With DFT-PBE, we obtain for orthorhombic ordered Mg0.5Cd0.5SnSe2 (Cmmm) a lattice constant a of 8.293 Å, a lattice constant b of 11.72 Å, a lattice constant c of 4.145 Å, a density of 5.690 g/cm³, a mean distance to the nearest neighbour of 2.897 Å and a shortest distance from Mg to its first shell of neighbours of 2.856 Å.
Calculations on trigonal Sc2GaN3 (P-3m1) (under uniaxial strain of -0.8% in the [11-20] direction) with PET-MAD-S 1.6 (machine-learned potential) (remark: without LO-TO splitting) yield a top optical phonon of 701 cm⁻¹.
Calculations on trigonal TaWSe4 (P-3m1) with PBE+D3(BJ) yield a density of 9.134 g/cm³, a mean distance to the nearest neighbour of 2.565 Å, a lattice constant a of 3.353 Å, a lattice constant c of 25.42 Å and a mean distance from the Ta site to its 6 nearest neighbours of 2.581 Å. In experiments on W0.50Ta0.50Se2 (alloy, CdCl2 type, R-3m), the density is 8.999 g/cm³ (powder, X-ray density).
Calculations on cubic Mn3Ni2Si (Fd-3m) (+1% (001) biaxial strain) with DFT-PBEsol yield a density of states within about 0.4 eV of the Fermi level of 0.738 states/eV per atom, a spin polarisation near the Fermi level of -23.58 %, a largest spin moment on one atom of 3.264 μB, an energy relative to the unstrained cell of 2.090 meV/atom and a mean in-plane stress, positive in tension of 2.926 GPa.
With DFT (LDA), we obtain for tetragonal HfSiO4 (I-4m2) (+1.5% biaxial (001) strain at constant perpendicular cell length) an energy relative to the unstrained cell of 6.912 meV/atom and a mean in-plane stress, positive in tension of 6.934 GPa.
With SevenNet-0 (machine-learned potential), we obtain for rhombohedral Au2O3I (R-3m) a lowest optical phonon at the zone centre (negative if imaginary) of -127.5 cm⁻¹.
With DFT-HSE06, we obtain for alpha-PbO2-type SnO2 (Pbcn) a calculated band gap of 3.0 eV. In the lab, SnO2 (Pbcn) shows a band gap of 3.74 eV (film, optical transmission).
With PBEsol+D3, we obtain for orthorhombic BiOBr (Pnma) a hole mass (harmonic mean over directions) of 1.047 m_e.
Calculations on Mn2PdCu3O6 (C2) with DFT-r2SCAN yield a net moment of 0.6 μB per atom.
Calculations on a 2D sheet of Cd2AsBr with PBE+D3(BJ) (remark: doubtful) yield a work function of 4.5 eV.
Calculations on tetragonal K2Na2OI2 (I4/mmm) (+3.6% (001) biaxial strain) with DFT-PBEsol yield a volume of 32 Å³ per atom.
With DFT (LDA), we obtain for tetragonal MnAuNiIn (P4_2/mmc) a calculated band gap of 0.0 eV.